Computed values

According to r²SCAN, TlSe-type In0.5Ga0.5Te (I4/mcm) (at 1 GPa) has a lattice constant a of 8.398 Å, a lattice constant c of 6.735 Å, a density of 6.149 g/cm³, a mean distance to the nearest neighbour of 2.826 Å, a shortest distance from In to its first shell of neighbours of 3.368 Å and a longest distance from In to its first shell of neighbours of 3.537 Å. At the r²SCAN level, MnP-type PdSi (Pnma) (-1% biaxial strain in the (001) plane) shows a density of states within about 0.2 eV of the Fermi level of 0.263 states/eV per atom, an energy relative to the unstrained cell of 2.093 meV/atom and a mean in-plane stress, positive in tension of -2.284 GPa. At the PBEsol level, KCd2InSe4 (I-42m) (remark: doubtful: it relaxed to a cell whose proportions differ from the given one's by over 8%; without LO-TO splitting) shows a highest zone-center phonon frequency of 212 cm⁻¹. At the SCAN+rVV10 level, HfZrCoNi (Amm2) (+1% biaxial strain in the (001) plane) shows a computed band gap of 0.00 eV. According to r2SCAN+rVV10, CaVBr5Cl (P1) has a density of 3.702 g/cm³, a mean distance to the nearest neighbour of 2.474 Å, a lattice constant a of 6.360 Å, a lattice constant b of 6.726 Å, a lattice constant c of 6.756 Å and a mean distance from the V site to its 6 nearest neighbours of 2.461 Å. According to MACE-MPA-0 (machine-learned potential), Sn2AsTe (R-3m) has a formation energy of -0.17 eV per atom. At the PBEsol level, InGa3P4 (Pmm2) (remark: doubtful) shows a static dielectric constant of 13.2. According to PBEsol+DMFT, NiAgO2 (P2/m) has a largest lasting moment of a d shell in the paramagnet of 1.188 μB and a largest instantaneous moment of a d shell of 1.523 μB. At the PET-OMat-S (machine-learned potential) level, Sn3SSeTe (P3m1) shows a bulk modulus of 32 GPa. At the PBEsol level, PtPd3 (I4/mmm) shows a resistivity times mean free path, ρλ (in the basal plane) of 4.243 10⁻¹⁶ Ω m², a resistivity times mean free path, ρλ (along c) of 4.599 10⁻¹⁶ Ω m² and an energy relative to the Pm-3m structure of 5.72 meV/atom. At the PBEsol level, MnGa (Pm-3m) shows a net magnetic moment of 0.90 μB per atom. According to PET-MAD-S 1.6 (machine-learned potential), CdSnF6 (Fm-3m) has a formation energy of -2.64 eV per atom. At the HSEsol level, Mg2AlTaO6 (Fm-3m) shows a computed band gap of 3.04 eV. According to TM, Cs4BiSb3N4 (Cm) has a density of states within about 0.4 eV of the Fermi level of 0.591 states/eV per atom. At the PBEsol level, PdTl2Cl6 (Fm-3m) (remark: doubtful: two programs disagree under PBEsol) shows a computed smallest direct gap of 0.932 eV. At the sX-LDA level, LiGaSi2O6 (C222) shows a computed smallest direct gap of 6.307 eV. At the r²SCAN level, La4Au3Zn (P4/mmm) (at 8 GPa) shows a density of states within about 0.2 eV of the Fermi level of 0.797 states/eV per atom. According to DD-RSH-CAM, Ta2O5 (Pmmn) (on the lattice of V2O5) has a computed band gap of 5.48 eV. Experimentally, unstrained Ta2O5 (phase not stated) has a band gap of 4.2 eV (300 K). According to LDA, ordered Ba0.5Ca0.5CdAg (P-3m1) has a formation energy of -0.33 eV per atom. At the PBEsol level, SrPtGa3 (I4mm) shows a resistivity times mean free path, ρλ (in the basal plane) of 10.73 10⁻¹⁶ Ω m², a resistivity times mean free path, ρλ (along c) of 17.09 10⁻¹⁶ Ω m², a Poisson's ratio (Hill average) of 0.318, a longitudinal speed of sound in a polycrystal of 3.847 km/s, a transverse speed of sound in a polycrystal of 1.986 km/s and an elastic Debye temperature of 243.4 K. According to r²SCAN, B3 ZnO (-1.6% uniaxial strain along [110]) (remark: without LO-TO splitting) has a highest zone-center phonon frequency of 402 cm⁻¹. In the lab, ZnO (P63mc) shows a highest zone-centre phonon of 552 cm⁻¹ (the silent B1 mode, at 10 K, by inelastic neutron scattering, on a single crystal). According to PBEsol, VRuNi (P-6m2) has a formation energy of -0.08 eV per atom. At the PBEsol level, W3Cr5 (P4/mmm) (remark: without LO-TO splitting) shows a highest zone-center phonon frequency of 327 cm⁻¹. According to HISS, ordered HgSn0.5Si0.5As2 (I-4) has a computed smallest direct gap of 0.448 eV and a hole mass (harmonic mean over directions) of 0.075 m_e. According to HSE06, Si3GeSn2 (P3m1) has a formation energy of 0.13 eV per atom. According to SevenNet-0 (machine-learned potential), La2Pd2PSbO2 (P4mm) (remark: doubtful: it relaxed to a cell whose proportions differ from the given one's by over 8%; without LO-TO splitting) has a highest zone-center phonon frequency of 413 cm⁻¹. According to HSE06, ordered CuAlSe0.5S1.5 (C2) (-1% uniaxial strain along [010]) has a volume of 19.4 Å³ per atom. At the r²SCAN level, tetragonal scheelite BiVO4 (I41/a) shows a volume of 12.7 Å³ per atom. In the lab, BiVO4 (Pbcn) shows a volume of 13.44 Å³/atom (diffraction). At the r2SCAN+rVV10 level, Sn2Ge2Se3Te (Pm) shows a volume of 27.0 Å³ per atom. At the r²SCAN level, TaWTi2Si4 (Pmm2) shows a density of states within about 0.2 eV of the Fermi level of 0.432 states/eV per atom. According to r²SCAN, TiNi2Al9 (P-1) has a bulk modulus of 116 GPa. According to OFR2, Au2InSnSb2 (R3m) (remark: doubtful: it relaxed to a cell whose proportions differ from the given one's by over 8%) has a volume of 25.3 Å³ per atom.